When LiInBr2I2 (space group P2/m) ((100) in-plane biaxial strain of +2%) is calculated with HSE06@PBE, the calculated energy gap is 2.30 eV.
We ran PBE+D3(BJ) on ScTaSe2Te2 (space group P3m1) ([11-20] axis strained uniaxially by +1%) and found that its mean ε_trans is -0.337 %.
We ran LDA on rhombohedral perovskite LaAlO3 (remark: without LO-TO splitting) and found that its highest optical phonon frequency at Γ is 778 1/cm.
We ran PBE on YGaN2 (space group P3m1) and found that its electron effective mass m* is 0.15 mₑ.
We ran HSE06 on FePS3 (space group C2/m) ((001) in-plane biaxial strain of -1.2%) (remark: not the ground state; doubtful: the step to a band edge, which was taken from another method's bands, may not hold here) and found that its calculated smallest direct gap is 2.703 eV.
When Pb2TiSnO6 (space group I4mm) (-0.5% biaxial strain in the (001) plane) is calculated with PBEsol, the cell parameter a is 5.625 Å, the lattice constant c is 8.127 Å, the calculated density is 8.743 g cm⁻³, the mean nearest-neighbour (NN) spacing is 2.069 Å, the shortest O–neighbor distance in the first coordination shell is 1.871 Å and the d_max from O to its first coordination shell is 2.083 Å.
We ran rev-vdW-DF2 on Hf2WS3Te3 (space group Cm) and found that its formation energy per atom is -0.88 eV atom⁻¹.
When Li2Pd3SSe8 (space group R-3m) is calculated with PBE, the formation energy per atom is -0.31 eV atom⁻¹.
When MnS (space group R-3m) is calculated with TASK, the magnetization M is 0.00 μ_B/atom.
When Fe2Co (space group Fmmm) (+0.75% biaxial strain in the (010) plane) is calculated with PET-OMat-S (machine-learned potential), the volume per atom is 11.6 Å³ per atom.
We ran PBEsol on Zn3TeO6 (space group R3) ((0001) in-plane biaxial strain of -2.4%) (remark: doubtful) and found that its E_strain is 13.98 meV per atom.
We ran r²SCAN on Ta2NbC3 (space group P3m1) (on the lattice of Ta2NbN3) and found that its DOS near E_F (about ±0.4 eV) is 0.629 states/eV per atom.
We ran r²SCAN on HfSi2O6 (space group C2) and found that its calculated smallest direct gap is 5.965 eV.
When a two-dimensional crystal of VNbS4 (under an in-plane biaxial strain of +4%) is calculated with SevenNet-0 (machine-learned potential), the E_strain is 30.15 meV per atom and the mean in-plane 2D stress (positive = tensile) is 3.209 N/m.
When Ge3Si3N8 (space group Imm2) ((001) in-plane biaxial strain of -1.5%) is calculated with LDA, the static dielectric constant κ is 13.6.
We ran MACE-MPA-0 (machine-learned potential) on MgCd4O5 (space group R3m) and found that its frequency of the lowest Γ-point optical mode (negative values denote imaginary frequencies) is 31.46 1/cm.
When RbCr8O16 (space group P-1) is calculated with PBE+U, the formation energy per atom is -2.10 eV atom⁻¹.
When Sn3C2Ge (space group Pm) is calculated with PBE, the DOS near E_F (about ±0.4 eV) is 0.104 states/eV per atom.
When AlBN2 (space group Pmm2) is calculated with rev-vdW-DF2, the volume per atom is 11.7 Å³ per atom.
We ran PBE on PdPtGe (space group Pm) ((010) in-plane biaxial strain of +1.6%) and found that its DOS near E_F (about ±0.2 eV) is 0.241 states/eV per atom, its E_strain is 2.149 meV per atom and its average in-plane stress (tensile positive) is 1.462 GPa.
We ran PBEsol on Si3C2Ge (space group Pmm2) ((010) in-plane biaxial strain of +1.6%) (remark: doubtful: the k-mesh, or the interpolation on it, may be too coarse) and found that its volume per atom is 13.4 Å³ per atom.
When Mg3ZnSi2O8 (space group R-3m) ((0001) in-plane biaxial strain of +1.6%) is calculated with rigid-ion Morse (force field), the volume per atom is 9.8 Å³ per atom.
When HfSi3O8 (space group C222) is calculated with r²SCAN, the volume per atom is 9.8 Å³ per atom.
When tetragonal NaNbO3 (space group P4/mbm) is calculated with HSE06@PBE, the calculated smallest direct gap is 3.796 eV. In experiments on NaNbO3 (Pbcm), the smallest direct gap is 4.45 eV (295 K, spectroscopic ellipsometry).
We ran PBE+D3(BJ) on Hf2ZrTaSe8 (space group P2/m) ([010] axis strained uniaxially by +1%) (remark: doubtful) and found that its DOS near E_F (about ±0.4 eV) is 0.272 states/eV per atom.
When MgCdSn2O6 (space group R3) ((10-10) in-plane biaxial strain of +1.5%) is calculated with PBEsol, the hole effective mass (harmonic mean over directions) is 2.152 mₑ, the E_strain is 3.488 meV per atom and the average in-plane stress (tensile positive) is 3.278 GPa.
When HgZn3Se4 (space group P3m1) is calculated with PBEsol, the isotropic shear modulus μ (Hill approximation) is 22.86 GPa, the VRH Young's modulus is 60.85 GPa, the c11 is 88.97 GPa, the c12 is 45.48 GPa and the c13 is 39.05 GPa.
We ran PBEsol0 on Li2VNbO6 (space group R3) and found that its calculated energy gap is 4.71 eV.
We ran PET-OMat-S+D3(BJ) (machine-learned potential) on In2O3 (space group P-3m1) and found that its volume per atom is 12.6 Å³ per atom. Experiment gives In2O3 (R-3c) a volume of 12.61 Å³/atom (diffraction).
We ran PET-OMat-S (machine-learned potential) on IrCu (space group R-3m) (relaxed from the CuPt structure type) and found that its volume per atom is 13.4 Å³ per atom.
When B5P3As2 (space group R3m) is calculated with GFN1-xTB (tight binding), the frequency of the lowest Γ-point optical mode (negative values denote imaginary frequencies) is 110.9 1/cm.
We ran PBEsol on 3C-SiC (space group F-43m) (+3% uniaxial strain along [110]) and found that its calculated density is 3.152 g cm⁻³, its mean nearest-neighbour (NN) spacing is 1.889 Å, its shortest C–neighbor distance in the first coordination shell is 1.889 Å, its d_max from C to its first coordination shell is 1.912 Å and its mean ε_trans is -0.480 %. In the lab, unstrained SiC (β (3C), F-43m) shows a density of 3.21 g/cm³ (293 K).